First-principles data

Task: estimate the GFN1-xTB (tight binding) result for CuPt-ordered Ga2PAs.
Answer: mean atomic volume 23.2 Å³ per atom

Q: What does MACE-MPA-0 (machine-learned potential) give for cubic aluminium phosphide (-1% biaxial strain in the (110) plane)?
A: The mean atomic volume is 20.4 Å³ per atom.

Task: estimate the DFT (r2SCAN) result for Nb2CN (Imma, No. 74).
Answer: mean atomic volume 11.0 Å³ per atom

Q: What does PET-OMat-S+D3(BJ) (machine-learned potential) give for NbTaP2 (Pc, No. 7)?
A: The mean atomic volume is 15.5 Å³ per atom.

Q: What does PBE+D3(BJ) give for Al3Ga5Se6S2 (P3m1, No. 156) (+2% biaxial strain in the (0001) plane)?
A: The mean atomic volume is 24.5 Å³ per atom.

When unstrained Si2N2O (Cmc21) is measured, the volume is 11.81 Å³/atom (diffraction).
Task: estimate the DFT-PBEsol result for Si2N2O (Cmc21) (-1.5% biaxial strain in the (010) plane).
Answer: mean atomic volume 11.7 Å³ per atom

Task: estimate the revTPSS result for Ga2S2Te (I4_1md, No. 109).
Answer: mean atomic volume 25.7 Å³ per atom

Task: estimate the PET-OMAD-S (machine-learned potential) result for Hf3Ti2N5 (C2/m).
Answer: mean atomic volume 10.6 Å³ per atom

Task: estimate the PET-OMAD-S (machine-learned potential) result for GaScO3 (R32, No. 155).
Answer: mean atomic volume 10.6 Å³ per atom

Task: estimate the PET-OMat-S (machine-learned potential) result for Nb3Sc (P2/m, No. 10) (-3% uniaxial strain along [100]).
Answer: mean atomic volume 19.1 Å³ per atom

Experiment gives unstrained AgBiO3 (R-3) a volume of 14.81 Å³/atom (diffraction).
Q: What does DFT (r2SCAN) give for AgBiO3 (R-3) (+3.6% uniaxial strain along [0001])?
A: The mean atomic volume is 15.0 Å³ per atom.

Task: estimate the DFT-PBE result for Al2Ti5C3 MAX phase (-0.5% uniaxial strain along [0001]).
Answer: mean atomic volume 13.2 Å³ per atom

Task: estimate the GFN1-xTB (tight binding) result for NbW2ReS8 (Pmm2) (remark: doubtful: it relaxed to a cell whose proportions differ from the given one's by over 8%).
Answer: mean atomic volume 16.7 Å³ per atom

Task: estimate the PBE+D3(BJ) result for V2SeTe3 (P3m1).
Answer: mean atomic volume 22.7 Å³ per atom

Q: What does DFT-PBE give for W3O8 (Cmmm, No. 65)?
A: The mean atomic volume is 11.7 Å³ per atom.

Task: estimate the DFT-PBEsol result for GaIn2BAs4 (I-4, No. 82) (+2% biaxial strain in the (100) plane).
Answer: mean atomic volume 22.8 Å³ per atom

Q: What does DFT-PBE give for Zn2STe (P3m1, No. 156)?
A: The mean atomic volume is 25.4 Å³ per atom.

When NiFe (P4/mmm) at ambient pressure is measured, the volume is 11.49 Å³/atom (diffraction).
Q: What does DFT-PBEsol give for L10 NiFe (P4/mmm) (at 3 GPa)?
A: The mean atomic volume is 10.6 Å³ per atom.

Q: What does DFT-PBEsol give for Li4Mn3NiO8 (R-3m) (remark: not the ground state)?
A: The mean atomic volume is 8.2 Å³ per atom.

Q: What does DFT-PBE give for MnRuO4 (Cmmm, No. 65) (remark: doubtful)?
A: The mean atomic volume is 10.1 Å³ per atom.

In experiments on unstrained SnSe (Fm-3m), the volume is 27.27 Å³/atom (diffraction).
Task: estimate the rev-vdW-DF2 result for alpha-tin monoselenide (+2.4% biaxial strain in the (100) plane).
Answer: mean atomic volume 28.4 Å³ per atom

Experiment gives unstrained ZnS (16-layer polytype, P63mc) a volume of 19.78 Å³/atom (diffraction).
Task: estimate the DFT (r2SCAN) result for ZnS (P63mc) (-0.8% biaxial strain in the (0001) plane).
Answer: mean atomic volume 19.3 Å³ per atom

Task: estimate the PET-OMat-S (machine-learned potential) result for Au2Ge2Te5 (P-3m1, No. 164).
Answer: mean atomic volume 26.1 Å³ per atom

Q: What does DFT-PBE give for CaPbSb4O12 (P-31m, No. 162)?
A: The mean atomic volume is 15.1 Å³ per atom.

Q: What does DFT (r2SCAN) give for GeSi7C8 (P3m1, No. 156) (+2% uniaxial strain along [0001])?
A: The mean atomic volume is 10.7 Å³ per atom.

Q: What does DFT-PBEsol give for Ba2SbVO6 (Pm, No. 6)?
A: The mean atomic volume is 17.5 Å³ per atom.

Measurements on unstrained CrCl2 (Pnnm) find a volume of 22.88 Å³/atom (diffraction).
Task: estimate the DFT-PBEsol result for CrCl2 (chromous chloride) (Pnn2, No. 34) (-2.4% biaxial strain in the (001) plane).
Answer: mean atomic volume 20.7 Å³ per atom

Q: What does MACE-MPA-0+D3(BJ) (machine-learned potential) give for SnGeO4 (Pmn21) (+1.5% uniaxial strain along [100])?
A: The mean atomic volume is 11.0 Å³ per atom.

Q: What does DFT (LDA) give for Ga2GeSiO7 (Cm, No. 8)?
A: The mean atomic volume is 10.5 Å³ per atom.

Q: What does PBE+U give for NiMnSr2O5 (Ima2, No. 46)?
A: The mean atomic volume is 13.9 Å³ per atom.

Task: estimate the PW91 result for Sr2TiMoS6 (I4/m).
Answer: mean atomic volume 21.5 Å³ per atom

Task: estimate the SevenNet-0 (machine-learned potential) result for Ta2ZrN3 (I4/mmm, No. 139).
Answer: mean atomic volume 11.6 Å³ per atom